Computed values

zinc-blende HgSe in F-43m, cubic / vdW-DF3-opt2 / mean atomic volume 29.8 Å^3/atom; vs expt.: volume 28.07 Å³/atom (diffraction)
SnMo5O8 in P21/c / r²SCAN / mean atomic volume 11.7 Å^3/atom
Ti2O3F2 in C2/c, monoclinic / r²SCAN / mean atomic volume 11.1 Å^3/atom
Cs2TeI6 in Fm-3m, cubic / r2SCAN+rVV10 / mean atomic volume 44.3 Å^3/atom
magnesium cadmium antimonide MgCdSb4 in P2_1, monoclinic / r2SCAN+rVV10 / mean atomic volume 35.5 Å^3/atom
Be2Si5N8 in P-42m / r²SCAN / mean atomic volume 9.1 Å^3/atom
Mg4Pd3CuGeSb3 in R3m, rhombohedral / r2SCAN+rVV10 / mean atomic volume 19.7 Å^3/atom
thulium zirconium oxide Tm2ZrO5 in Cmcm, orthorhombic / r2SCAN0 / mean atomic volume 14.8 Å^3/atom
Th3O4S in R-3m / r2SCAN+rVV10 / mean atomic volume 16.9 Å^3/atom
Ca2SiSe4 in Pnma / HSEsol / mean atomic volume 27.7 Å^3/atom
intermetallic Rb3Au3Zn4 in P-3m1, trigonal / LDA / mean atomic volume 27.8 Å^3/atom
Sc2WO6 in P21/c / r2SCANh / mean atomic volume 10.9 Å^3/atom